DFT results

Calculations on MoSSe in P-3m1 with PET-OMAD-S+D3(BJ) (machine-learned potential) yield a volume of 17.5 Å³/atom.

With PET-OMat-S (machine-learned potential), we obtain for Mg2YbSb2 in P-3m1 (biaxial ε_∥ = -1.5%, (0001) plane) (remark: doubtful: it relaxed to a cell whose proportions differ from the given one's by over 8%) a volume of 26.5 Å³/atom. Measurements on unstrained Mg2YbSb2 (P-3m1) find a volume of 28.24 Å³/atom (diffraction).

Calculations on LaYAl2O6 in R32 (+1% uniaxial strain along [0001]) with SevenNet-l3i5+D3(BJ) (machine-learned potential) yield a volume of 10.7 Å³/atom.

With DFT (PBEsol), we obtain for InTl2I3 in Cmmm (at 1.5 GPa) a volume of 33.2 Å³/atom.

With r²SCAN+rVV10, we obtain for SnPdAg2 in Pm ([100] axis strained uniaxially by +1.6%) a volume of 17.6 Å³/atom.

Calculations on Mg4AsI5 in P-62m with DFT (PBEsol) yield a volume of 35.0 Å³/atom.

With r²SCAN+rVV10, we obtain for LiYPCl in R3m (+1.5% biaxial strain in the (0001) plane) a volume of 22.5 Å³/atom.

Calculations on calcium carbonate (CaCO3) in Pnma ([001] axis strained uniaxially by -1%) with DFT (PBE) yield a volume of 12.9 Å³/atom. Experimentally, unstrained CaCO3 (Pnma) has a volume of 11.35 Å³/atom (diffraction).